Simulation summary

When YZrSn in P4/nmm (in the YZrBi lattice) is calculated with WC, the computed band gap is 0.00 eV.
When In2BiSbSe4 in P2/m is calculated with DFT-r2SCAN, the shortest distance from Bi to its first shell of neighbours is 2.978 Å and the longest distance from Bi to its first shell of neighbours is 2.979 Å.
We ran SCAN+rVV10 on InScAlN₃ in C2/m and found that its computed band gap is 2.40 eV.
We ran SOGGA on MoCu₂Ni in P4/mmm and found that its energy of formation is 0.40 eV per atom.
When LaNbO4 in P2/c is calculated with M06-SX, the computed smallest direct gap is 5.898 eV. Experiment gives LaNbO4 (C2/c) an optical gap of 4.35 eV (from a fit that allows for excitons, at an unstated temperature, by diffuse reflectance, on a powder).
We ran TM on V₈Ir in I4/mmm and found that its volume is 13.3 Å³ per atom.
When NiC₂N₂S₂ in C2/m is calculated with optB88-vdW, the largest spin moment on one atom is 1.299 μB. When NiC2N2S2 (C2/m) is measured, the ordered moment is 1.75 μB (for Ni, at 1.5 K, by neutron diffraction, on a powder).
When Ca₅MgLa₄ in P2/m is calculated with DFT-HSE06, the density of states within about 0.4 eV of the Fermi level is 0.988 states/eV per atom.
When rock-salt GaTe in Fm-3m (-3% uniaxial strain along [111], other dimensions held) is calculated with DFT-HSE06 (remark: without LO-TO splitting), the top optical phonon is 93 cm⁻¹. Experiment gives unstrained GaTe (monoclinic layered, C2/m) a highest zone-centre phonon of 280 cm⁻¹ (300 K, Raman spectroscopy).
We ran vdW-DF2 on ordered CoNiAs₀.₂₅P₀.₇₅ in I4mm and found that its volume is 12.7 Å³ per atom.
We ran MACE-MPA-0 (machine-learned potential) on InGaPAs in P2221 and found that its energy of formation is -0.30 eV per atom.
We ran PET-OMat-S (machine-learned potential) on NaRhS2 in R-3m and found that its lowest optical phonon at the zone centre (negative if imaginary) is -66.69 cm⁻¹.
We ran DFT-r2SCAN on PtPdAgZn in Pmmm and found that its density of states within about 0.2 eV of the Fermi level is 0.361 states/eV per atom, its mean Fermi velocity is 7.319 10⁵ m/s, its Drude plasma energy (mean over directions) is 6.701 eV and its resistivity times mean free path, ρλ (mean over directions) is 9.859 10⁻¹⁶ Ω m².
When W₄Ru in I4/mmm is calculated with DFT-r2SCAN, the density is 17.87 g/cm³, the mean distance to the nearest neighbour is 2.706 Å, the lattice constant a is 3.144 Å, the lattice constant c is 15.72 Å and the mean distance from the Ru site to its 14 nearest neighbours is 2.909 Å.
When ordered VGe₀.₂₅Sn₀.₇₅ in Amm2 is calculated with DFT-PBEsol, the lowest optical phonon at the zone centre (negative if imaginary) is -40.84 cm⁻¹.
We ran DFT-HSE06 on Cu2CdSiS2Se2 in Fmm2 and found that its lowest optical phonon at the zone centre (negative if imaginary) is 54.63 cm⁻¹.
We ran DFT (LDA) on Cr3Si-type Mo₃Sn and found that its volume is 16.0 Å³ per atom.
When Zr₂TaRu₆Al₃ in Cmmm is calculated with r2SCAN+SOC, the volume is 15.1 Å³ per atom.
We ran r2SCAN+D3(BJ) on chalcopyrite BeSiP₂ (remark: doubtful: it includes the strain energy of another functional's geometry) and found that its energy of formation is -0.45 eV per atom.
We ran SOGGA11-X on ordered Zn₀.₅Hg₀.₅Te in P4̄m2 and found that its computed band gap is 2.62 eV.
When Cs2Ga2As2O in C2/m is calculated with SevenNet-l3i5 (machine-learned potential), the energy of formation is -0.79 eV per atom.
We ran DFT-r2SCAN on ordered CuGa₀.₅Al₀.₅S₂ in I4̄2m and found that its static permittivity is 8.8.
We ran DFT-HSE06 on Rb₂K₃AgO₂Te in Pmm2 and found that its volume is 32.1 Å³ per atom.
We ran DFT-r2SCAN on Bi₂O₂Se in I4/mmm (+3% (100) biaxial strain, out-of-plane dimension fixed) (remark: without LO-TO splitting) and found that its top optical phonon is 406 cm⁻¹.